LiSrAlF<sub>6</sub> (LiSAF) was studied in r2SCAN+D3, where its formation energy per atom equals -3.89 eV per atom. As measured, Si3N4 (Fd-3m) has a formation enthalpy of -776 kJ/mol (powder, oxide melt drop solution calorimetry). Within DFT-LDA, gamma-Si<sub>3</sub>N<sub>4</sub> is found to have a formation energy per atom of -1.37 eV per atom. cubic europium boride (EuB<sub>6</sub>) (Pm-3m) was studied in rVV10, where its formation energy per atom equals -0.50 eV per atom. When K2B6O10 (phase not stated) is measured, the formation enthalpy is -1107.4 kcal/mol (polycrystal, 298 K, solution calorimetry). KB3O5 (P21/c) was studied in PBE+D3, where its formation energy per atom equals -2.44 eV per atom.